First-principles data

[DFT (PBEsol)] alpha-Sr2VO4 (I4/mmm), +2.4% biaxial strain in the (100) plane: magnetization M = 0.12 μB/atom
[DFT (PBEsol)] YFe2Si2 (I4/mmm): V/N = 14.5 A^3/atom
[HSE06 hybrid DFT] ZrPdSn (P63mc) (remark: doubtful: it includes the strain energy of another functional's geometry): ΔH_f = -0.90 eV/atom
[DFT (PBEsol)] RhPt2Zn (I-4m2): orientation-averaged ρλ product = 9.254 10⁻¹⁶ Ω m², product of resistivity and electron mean free path in the ab plane = 7.795 10⁻¹⁶ Ω m², product of resistivity and electron mean free path along the c direction = 14.79 10⁻¹⁶ Ω m², Poisson's ratio from the Hill-averaged bulk and shear moduli = 0.354, longitudinal wave velocity of the polycrystalline aggregate = 4.609 km/s, polycrystalline transverse sound velocity = 2.192 km/s
[vdW-DF2] Sr3ZnN2O (P4/mmm), cell parameters taken from Ba3ZnN2O: theoretical minimum direct energy gap = 0.343 eV
[HSE06 hybrid DFT] Sn2PbSi (C2) (remark: without LO-TO splitting): highest Γ-point phonon frequency = 408 cm^-1
[r2SCAN meta-GGA] K4H3Br (Pmmm): average high-frequency dielectric constant = 2.528, long-wavelength index of refraction (isotropic average) = 1.590
[DFT (PBEsol)] Mg2PbS3 (P-3m1), ε_biax = +2% in the (0001) plane: strain energy = 5.776 meV per atom, average in-plane normal stress (+ tensile, − compressive) = 2.303 GPa
[r2SCAN meta-GGA] Cu3As (P6322) (remark: without LO-TO splitting): highest Γ-point phonon frequency = 244 cm^-1
[HISS] CsMgSbBr6 (P312): lowest zone-center optical phonon frequency (negative if imaginary) = 25.73 cm^-1
[DFT (PBEsol)] SnHg4Se2Te3 (R3m), on the lattice of SnPb4Se2Te3: average nearest-neighbor distance = 2.830 angstrom, mean distance d_avg of the 6 nearest atoms from the Hg site = 3.196 angstrom
[TPSS] Pb3BeN2O (P4/mmm): DOS within ~0.2 eV of E_F = 0.254 states/eV per atom
[HSE06 hybrid DFT] CaTi2Ir2 (I4/mmm) (remark: without LO-TO splitting): highest Γ-point phonon frequency = 306 cm^-1
[GFN1-xTB (tight binding)] Co3NiSi8 (Pm-3m), +3% biaxial strain in the (110) plane: V/N = 14.2 A^3/atom
[PET-MAD-S 1.6+D3(BJ) (machine-learned potential)] rhombohedral Ca3SiO5 (R3m), uniaxially strained by +1% along [0001]: V/N = 13.5 A^3/atom [expt.: unstrained Ca3SiO5 (R3m): volume 13.10 Å³/atom (diffraction)]
[vdW-DF3-opt1] CaIrRuGe2 (I-4m2): V/N = 17.6 A^3/atom
[TM] ScAlN2 (Pmc21), -0.75% uniaxial strain along [010]: strain energy = 0.154 meV per atom, applied uniaxial stress (σ > 0 for tension) = -0.800 GPa
[DFT (PBEsol)] InZn2 (C2/m): mass per unit volume = 7.584 g/cm3, average nearest-neighbor distance = 2.760 angstrom, lattice constant a = 4.186 angstrom, b-axis lattice constant = 4.197 angstrom, length of lattice vector c = 6.445 angstrom, angle between the a and c axes of the conventional cell = 108.2 degrees
[rigid-ion Morse (force field)] Ba5SrZrO8 (Immm): polycrystalline transverse sound velocity = 2.464 km/s, Debye temperature Θ_D from the average sound velocity = 298.1 K
[DFT (PBEsol)] Mg2SiO4 (P-3m1), uniaxially strained by +1.2% along [11-20]: V/N = 10.5 A^3/atom [expt.: unstrained Mg2SiO4 (Pnma): volume 10.34 Å³/atom (diffraction)]
[HSE06 hybrid DFT] Hf2GaB6 (P6/mmm): lowest zone-center optical phonon frequency (negative if imaginary) = 67.34 cm^-1
[r2SCAN meta-GGA] Sr3PdAs4 (Immm): longest Pd bond length in the first coordination shell = 2.507 angstrom
[DFT-LDA] CuAlSeS (Cm): V/N = 19.3 A^3/atom
[DFT (PBEsol)] NbWCN (I41md): DOS within ~0.2 eV of E_F = 0.495 states/eV per atom
[HSE06 hybrid DFT] NiAu2Zn (Fm-3m): DOS within ~0.2 eV of E_F = 0.342 states/eV per atom, average electron speed at the Fermi level = 10.34 10⁵ m/s, Voigt–Reuss–Hill shear modulus = 24.71 GPa, E_VRH = 70.28 GPa, elastic constant C11 = 150.9 GPa, elastic constant C12 = 149.6 GPa
[r2SCAN meta-GGA] anticotunnite Li2S, ε_biax = -1% in the (100) plane: lowest zone-center optical phonon frequency (negative if imaginary) = 91.23 cm^-1, average high-frequency dielectric constant = 4.108, long-wavelength index of refraction (isotropic average) = 2.027
[optPBE-vdW] ZrPdGeSi (Pmn21): theoretical E_g = 0.00 eV
[r2SCAN meta-GGA] MgCdC2N4 (R-3m), superlattice period 2 + 2: V/N = 12.1 A^3/atom
[r2SCAN meta-GGA] RuIr5 (Cmmm), ε_biax = +3% in the (001) plane: DOS within ~0.2 eV of E_F = 0.895 states/eV per atom, strain energy = 48.49 meV per atom, average in-plane normal stress (+ tensile, − compressive) = 17.49 GPa
[r2SCAN meta-GGA] Au2CuSbSe4 (I-42m): DOS within ~0.4 eV of E_F = 0.453 states/eV per atom, frequency of the highest optical mode at Γ in the computed cell = 184.8 cm^-1
[SevenNet-0 (machine-learned potential)] YCa2SbO6 (R3): V/N = 13.9 A^3/atom
[r2SCAN meta-GGA] Ta2Ti2GeSi (P4mm): ΔH_f = -0.54 eV/atom